Computed values

AuNiPd₄Sn₂ (Pmmm, No. 47)
functional: DFT (PBEsol)
lowest q = 0 optical phonon frequency ν_opt (minus sign if imaginary): 71.04 cm⁻¹

Ag₃Pd₂Rh (P4/mmm, No. 123)
functional: PBEsol+DMFT
maximum PM-phase persistent d-shell moment: 0.420 μ_B
maximum equal-time d-shell moment: 1.277 μ_B
quasiparticle mass enhancement factor m*/mb: 1.422

LaO₄P (I4₁/a, No. 88)
functional: HSE06 hybrid DFT
mean atomic volume: 12.3 Å^3/atom
experiment: LaO4P (P21/c): volume = 12.66 Å³/atom (diffraction)

Bi₂ScTe₄ (R3̄m, No. 166)
functional: r2SCAN+rVV10
mean atomic volume: 32.1 Å^3/atom

Cd₃PbS₃Se (P4/mmm, No. 123), at the lattice parameters of Cd₃HgS₃Se
functional: HSE06 hybrid DFT
DOS within ~0.2 eV of EF: 0.082 states/eV per atom

Ta6GaAl (P-6m2)
functional: r2SCAN meta-GGA
density: 14.07 g/cm³
avg. NN distance rNN: 2.875 Å
lattice parameter a: 5.796 Å
unit-cell edge length c: 4.798 Å
average distance from the Ta site to its 12 nearest neighbors: 2.910 Å

Bi₃Cu₃SeTe₅ (Cm, No. 8)
functional: PET-OMAD-S (machine-learned potential)
remark: doubtful: the cells may differ in a second way, such as a distortion that only some of them made, so their differences needn't come from the stated change
mean atomic volume: 26.8 Å^3/atom

BiLi₃O₄ (I4̄2m, No. 121)
functional: DFT (PBEsol)
calculated band-gap energy: 1.39 eV

MnRh₂Y (P4/mmm, No. 123)
functional: r2SCAN+SOC
DOS within ~0.2 eV of EF: 0.364 states/eV per atom
maximum atom-resolved spin moment: 4.078 μ_B
maximum absolute local orbital moment: 0.023 μ_B

BP₃Ta₈ (P422, No. 89)
functional: SCAN
DOS within ~0.4 eV of EF: 0.497 states/eV per atom

ordered Sn₀.₆Si₀.₄ (R3̄m, No. 166), (0001) biaxial strain, ε = -1%
functional: vdW-DF-C09
mean atomic volume: 28.8 Å^3/atom

Hg6S2SeTe3 (C2/m)
functional: WC
DOS within ~0.4 eV of EF: 0.492 states/eV per atom

PtSnU (P6̄2m, No. 189), ε_[11̄00] = +1.5%, uniaxial
functional: DFT (PBEsol)
lattice parameter a: 7.386 Å
unit-cell edge length c: 4.093 Å
density: 14.31 g/cm³
avg. NN distance rNN: 2.852 Å
mean transverse strain ε_trans: -0.547 %

Mg₃N₄PbSr (Cm, No. 8)
functional: DFT (PBEsol)
mean atomic volume: 14.6 Å^3/atom

TaNb2WS8 (Imm2)
functional: GFN1-xTB (tight binding)
remark: doubtful: it relaxed to a cell whose proportions differ from the given one's by over 8%
mean atomic volume: 15.9 Å^3/atom

MgRuCo2C (P4/mmm)
functional: r2SCAN meta-GGA
lowest q = 0 optical phonon frequency ν_opt (minus sign if imaginary): 110.9 cm⁻¹